{"formula": "Magnéli phase Ti8O15", "observed": "volume 10.51 Å³/atom (diffraction)", "xc": "r²SCAN", "volume [Å³ per atom]": 10.5}
{"formula": "HoTiGe", "sg": "P4/nmm", "xc": "LDA", "shear modulus [GPa]": 48, "Young's modulus [GPa]": 126}
{"formula": "La2NiO4", "sg": "Cmce", "case": "(100) surface", "xc": "r2SCAN+U", "ionization potential [eV]": 5.16}
{"formula": "ZnHf4N3", "sg": "P63/mmc", "xc": "r2SCANh", "computed band gap [eV]": 0.00}
{"formula": "Zr3C2H", "sg": "P-3m1", "xc": "r²SCAN", "energy of formation [eV per atom]": -0.84}
{"formula": "LaZnGe", "sg": "P63/mmc", "xc": "r²SCAN", "energy of formation [eV per atom]": -0.81}
{"formula": "CaNiTeO6", "sg": "P312", "xc": "r2SCAN+U", "shear modulus [GPa]": 62, "Young's modulus [GPa]": 158}
{"formula": "Hg8Zn3ReTe12", "sg": "P1", "xc": "r2SCAN+rVV10", "remark": "the magnetic order is undecided", "net moment [μB per atom]": 0.00}